Computed values

Compound & Space group & Case & Functional & Remark & Result & lab value \\
\hline
rock-salt MgSe & - & ε = +2.4% along [001], all other strain components zero & DD-r²SCANH & - & calculated minimum direct band gap 3.981 eV & unstrained MgSe (zinc blende, F-43m): band gap = 4.05 eV (300 K) \\
spinel Mg$_{2}$SiO$_{4}$ & - & - & SOGGA11 & - & formation enthalpy -2.35 eV per atom & formation enthalpy = -2133.2 kJ/mol (γ (spinel), 298 K, assessed from calorimetry and phase equilibria) \\
CsK$_{2}$Bi & Fm$\bar{3}$m & - & PET-OMAD-S (machine-learned potential) & - & cell volume per atom 41.0 Å³/atom & - \\
Ga3SiCN3 & Pm & - & BLYP & doubtful: it includes the strain energy of another functional's geometry & formation enthalpy -0.35 eV per atom & - \\
BaWS4 & I41/a & - & AM05 & doubtful: it includes the strain energy of another functional's geometry & formation enthalpy -0.92 eV per atom & - \\
Ca$_{2}$AuAs & Fm$\bar{3}$m & fixed Ca$_{2}$AuSb cell & revM11 & - & calculated band-gap energy 3.69 eV & - \\
chalcopyrite ZnSnAs2 & I-42d & -1.6% uniaxial strain along [001] & vdW-DF2 & doubtful: differences from other cells or methods may come from unequal k-meshes, smearings or other settings & lowest ω$_{opt}$(Γ) (< 0 if imaginary) 53.51 cm⁻¹ & - \\
ZrV2B2 & I4/mmm & - & TM & - & formation enthalpy -0.69 eV per atom & - \\
BaCuSn & P4/nmm & - & DFT (PBEsol) & - & B$_{0}$ 35 GPa & - \\
Pb2GeSeTe2 & Imm2 & - & hybrid DFT (HSE06) & - & cell volume per atom 30.7 Å³/atom & - \\
Zr$_{6}$MoSn & Pm$\bar{3}$ & - & r²SCAN+SOC & - & cell volume per atom 21.6 Å³/atom & - \\
ordered Ca$_{2}$Mg$_{0.5}$Zn$_{0.5}$O$_{3}$ & C2/m & - & rigid-ion Morse (force field) & - & modulus of rigidity (Hill average) 59.36 GPa; VRH Young's modulus 154.7 GPa; highest Γ-point phonon frequency of the simulation cell 630.4 cm⁻¹; enthalpy of mixing ΔH$_{mix}$ from the P$\bar{3}$m1 end members Ca$_{2}$ZnO$_{3}$ and Ca$_{2}$MgO$_{3}$ 0.222 meV/atom; isotropic Poisson ratio (VRH) 0.303; polycrystalline longitudinal sound velocity 7.298 km s⁻¹ & - \\
LiAgGa$_{2}$S$_{4}$ & I$\bar{4}$ & - & TASK & doubtful & directionally averaged hole effective mass (harmonic mean) 1.949 mₑ & - \\
LaMnFeGe2 & I-4m2 & - & DFT (r2SCAN) & - & magnetic moment 1.30 μ_B/atom & - \\
SrPt3Al2 & P6/mmm & - & rMS-RPBEl & - & formation enthalpy -1.04 eV per atom & - \\
ordered Sn$_{0.4}$Ge$_{0.6}$Se$_{0.4}$Te$_{0.4}$S$_{0.2}$ & Cm & - & DFT (r2SCAN) & doubtful: the gap is so narrow that the bands may be inverted & directionally averaged hole effective mass (harmonic mean) 0.210 mₑ & - \\
Ni$_{2}$As$_{2}$O$_{7}$ & C2/m & at a pressure of 15 GPa & hybrid DFT (HSE06) & - & cell volume per atom 10.6 Å³/atom & Ni2As2O7 (P1) at ambient pressure: volume = 11.44 Å³/atom (295 K, diffraction) \\
PdNiSn$_{2}$ & P4/mmm & - & DFT (PBEsol) & - & c$_{13}$ 113.1 GPa; c$_{33}$ 144.1 GPa; c$_{44}$ 4.86 GPa; free-carrier plasma energy averaged over all directions 6.483 eV; in-plane Drude plasma frequency 6.389 eV; Drude ħω_p (c-axis component) 6.666 eV & - \\
MnAu$_{4}$ & I4/m & - & AM05 & - & average DOS within approximately ±0.2 eV of the Fermi level 0.326 states/eV per atom; spin polarization near the Fermi level -8.09 %; maximum local spin moment 3.922 Bohr magnetons & ordered moment = 4.15 μB (for Mn) \\
MgVPd2 & P4/mmm & - & hybrid DFT (HSE06) & - & formation enthalpy -0.45 eV per atom & - \\
YVO4 & I41/amd & - & SCAN & doubtful: it includes the strain energy of another functional's geometry & formation enthalpy -3.38 eV per atom & - \\
BaCdCu$_{2}$Zn & I$\bar{4}$m2 & - & DFT (r2SCAN) & - & lowest ω$_{opt}$(Γ) (< 0 if imaginary) 78.64 cm⁻¹ & - \\
TaTiSi$_{2}$C$_{4}$ & P3m1 & - & HSEsol & without LO-TO splitting & maximum zone-center phonon frequency (no LO-TO splitting) 859 cm⁻¹ & - \\
Sc$_{2}$GeSe & R$\bar{3}$m & under +3.38% shear between [0001] and [1$\bar{1}$00] & SevenNet-l3i5 (machine-learned potential) & - & total energy per atom referenced to zero strain 2.736 meV/atom; stress in shear 1.244 GPa & - \\